DFT results

LDA run on monoclinic Ga2Li2S2TeSe in C2 finished: theoretical electronic band gap = 2.20 eV
PBE0 run on Zn3HgSSe2Te in Pmm2 finished: theoretical electronic band gap = 2.06 eV
vdW-DF3-opt1 run on orthorhombic Sc4SrBaS4Se4 in C222 finished: theoretical electronic band gap = 1.94 eV
PBEsol+SOC run on tetragonal ZnTi in P4/mmm finished: theoretical electronic band gap = 0.00 eV
PBE0 run on tetragonal Ti2BiLiO6 in P4mm finished: theoretical electronic band gap = 4.74 eV
evGW0@PBEsol run on monoclinic Ga2AlAu3O6 in C2/m finished: theoretical electronic band gap = 1.20 eV
HSE06 run on zincblende gallium(III) phosphide in F-43m finished: theoretical electronic band gap = 2.27 eV [experiment: band gap 2.26 eV (cubic, 300 K)]
HSE06 run on orthorhombic ruthenium diboride, +1% biaxial strain parallel to (010), zero out-of-plane strain finished: theoretical electronic band gap = 0.00 eV [experiment: unstrained RuB2 (Pmmn): band gap 0 eV (a metal, no gap)]